Calculated properties

Task: estimate the DFT (PBEsol) result for Al₇GaP₃As₄Sb (space group Pm).
Answer: cell volume per atom 22.6 Å^3/atom

Q: What does rev-vdW-DF2 give for LiInS₂ (lithium thioindate) (space group Pmn2₁)?
A: The cell volume per atom is 23.2 Å^3/atom.
Experiment gives LiInS2 (Pna21) a volume of 22.43 Å³/atom (diffraction).